We ran DFT (PBEsol) on a 2D sheet of CoSb2Te4 (in-plane strain: +1.5%, biaxial) and found that its total magnetic moment per atom is 0.16 μ_B/atom.
We ran DFT (PBE) on α-LiAlO2 (P = 12 GPa) and found that its cell volume per atom is 7.7 Å³ per atom. In the lab, LiAlO2 (P41212) at ambient pressure shows a volume of 10.52 Å³/atom (diffraction).
We ran DFT (PBE) on Co9Cu (Amm2) and found that its total magnetic moment per atom is 1.46 μ_B/atom.
When rhombohedral Hf5CN4 (R-3m) (+1% uniaxial deformation along [0001]) is calculated with DFT (PBEsol), the D(E) averaged from about 0.2 eV below to about 0.2 eV above E_F is 0.283 states/eV per atom, the strain-induced change in total energy is 1.262 meV per atom and the uniaxial stress (+ tensile, − compressive) is 3.622 GPa.
We ran DFT (PBE) on tetragonal PbCaTi2O6 (P4/mmm) (P = 1.5 GPa) and found that its computed E_g^dir is 2.048 eV.
We ran AM05 on TiNb2N3 (P-3m1) and found that its D(E) averaged from about 0.2 eV below to about 0.2 eV above E_F is 0.434 states/eV per atom.
We ran DFT (PBE) on monoclinic RuPtNi2Al8 (C2) (under +1.12% shear between [010] and [100]) and found that its D(E) averaged from about 0.4 eV below to about 0.4 eV above E_F is 0.453 states/eV per atom, its strain-induced change in total energy is 0.308 meV per atom and its tangential stress is 0.583 GPa.
We ran SevenNet-l3i5 (machine-learned potential) on tetragonal La6ZnAlC2 (P4/mmm) and found that its cell volume per atom is 28.3 Å³ per atom.